DFT results

PrNi2Pt3 (P6/mmm) was studied in r2SCAN, at 300 K with vibrations, where its phonon-corrected volume V at 300 K from the r2SCAN meta-GGA equals 16.80 Å³/atom.
α-boron oxide (P3121, #152) was studied in r2SCAN, at 300 K with vibrations, where its phonon-corrected volume V at 300 K from the r2SCAN meta-GGA equals 9.32 Å³/atom. Experiment gives it a volume of 9.05 Å³/atom (diffraction).
cubic Y3Cu3Sb4 (I-43d, #220) was studied in r2SCAN, at 300 K with vibrations, where its phonon-corrected volume V at 300 K from the r2SCAN meta-GGA equals 22.20 Å³/atom.
trigonal LiPd2Ga3 (P-3m1, #164) was studied in r2SCAN, at 300 K with vibrations, where its phonon-corrected volume V at 300 K from the r2SCAN meta-GGA equals 14.72 Å³/atom.
Within r2SCAN+rVV10, at 300 K with vibrations, tetragonal PrSbTe (P4/nmm, #129) is found to have a phonon-corrected volume V at 300 K from the r2SCAN meta-GGA of 30.59 Å³/atom.
Within r2SCAN, at 300 K with vibrations, cubic KMgBS3 (P213, #198) is found to have a phonon-corrected volume V at 300 K from the r2SCAN meta-GGA of 24.62 Å³/atom.
Within r2SCAN, at 300 K with vibrations, cubic K4Mg4H3F9 (Pm-3n, #223) is found to have a phonon-corrected volume V at 300 K from the r2SCAN meta-GGA of 13.02 Å³/atom.
Within r2SCAN, at 300 K with vibrations, Heusler Co2MnSi (Fm-3m) is found to have a phonon-corrected volume V at 300 K from the r2SCAN meta-GGA of 10.99 Å³/atom. As measured, it has a volume of 11.09 Å³/atom (diffraction).
Within r2SCAN, at 300 K with vibrations, orthorhombic BaTb2MgO5 (Immm, #71) is found to have a phonon-corrected volume V at 300 K from the r2SCAN meta-GGA of 14.07 Å³/atom.
Within r2SCAN, at 300 K with vibrations, tetragonal sodium lanthanum sulfide (NaLaS2) (I41/amd, #141) is found to have a phonon-corrected volume V at 300 K from the r2SCAN meta-GGA of 26.05 Å³/atom.
tetragonal SrCdSbH (P4/nmm, #129) was studied in r2SCAN, at 300 K with vibrations, where its phonon-corrected volume V at 300 K from the r2SCAN meta-GGA equals 23.88 Å³/atom.
Within r2SCAN, at 300 K with vibrations, delafossite LaCuO2 (R-3m) is found to have a phonon-corrected volume V at 300 K from the r2SCAN meta-GGA of 18.20 Å³/atom. In experiments on it, the volume is 18.10 Å³/atom (diffraction).
Li4TiGeO6 (Cm) was studied in r2SCAN, at 300 K with vibrations, where its phonon-corrected volume V at 300 K from the r2SCAN meta-GGA equals 11.04 Å³/atom.
BaAu4Cd2 (I4/mmm) was studied in r2SCAN, at 300 K with vibrations, where its phonon-corrected volume V at 300 K from the r2SCAN meta-GGA equals 22.54 Å³/atom.
hexagonal CaAgSb (P63mc, #186) was studied in r2SCAN, at 300 K with vibrations, where its phonon-corrected volume V at 300 K from the r2SCAN meta-GGA equals 25.54 Å³/atom. In experiments on CaAgSb (Pnma), the volume is 24.75 Å³/atom (diffraction).
full-Heusler Ru2TiSi was studied in r2SCAN, at 300 K with vibrations, where its phonon-corrected volume V at 300 K from the r2SCAN meta-GGA equals 13.33 Å³/atom.
Within r2SCAN, at 300 K with vibrations, PrNi4Sn2 (I4/mcm) is found to have a phonon-corrected volume V at 300 K from the r2SCAN meta-GGA of 16.77 Å³/atom.
tetragonal BaEu2SiO5 (I4/mcm, #140) was studied in r2SCAN, at 300 K with vibrations, where its phonon-corrected volume V at 300 K from the r2SCAN meta-GGA equals 14.90 Å³/atom.
orthorhombic CaErGa (Pnma, #62) was studied in r2SCAN, at 300 K with vibrations, where its phonon-corrected volume V at 300 K from the r2SCAN meta-GGA equals 27.23 Å³/atom.
Within r2SCAN, at 300 K with vibrations, trigonal YAl2C2 (P-3m1, #164) is found to have a phonon-corrected volume V at 300 K from the r2SCAN meta-GGA of 12.94 Å³/atom.
Within r2SCAN, at 300 K with vibrations, cubic PtAlGe (F-43m, #216) is found to have a phonon-corrected volume V at 300 K from the r2SCAN meta-GGA of 17.51 Å³/atom.
Within r2SCAN, at 300 K with vibrations, orthorhombic DyWB4 (Pbam, #55) is found to have a phonon-corrected volume V at 300 K from the r2SCAN meta-GGA of 10.66 Å³/atom.
LaB2C2 (P4/mbm) was studied in r2SCAN, at 300 K with vibrations, where its phonon-corrected volume V at 300 K from the r2SCAN meta-GGA equals 11.74 Å³/atom. Experimentally, it has a volume of 11.55 Å³/atom (diffraction).
Within r2SCAN, at 300 K with vibrations, monoclinic PmNbO4 (C2/c, #15) is found to have a phonon-corrected volume V at 300 K from the r2SCAN meta-GGA of 13.35 Å³/atom.
YAB (YAB) was studied in r2SCAN, at 300 K with vibrations, where its phonon-corrected volume V at 300 K from the r2SCAN meta-GGA equals 9.08 Å³/atom. Measurements on YAl3(BO3)4 (R32) find a volume of 9.02 Å³/atom (diffraction).
Within r2SCAN, at 300 K with vibrations, orthorhombic BaTb2NiO5 (Immm, #71) is found to have a phonon-corrected volume V at 300 K from the r2SCAN meta-GGA of 13.92 Å³/atom. Experiment gives BaTb2NiO5 (Immm) a volume of 13.90 Å³/atom (diffraction).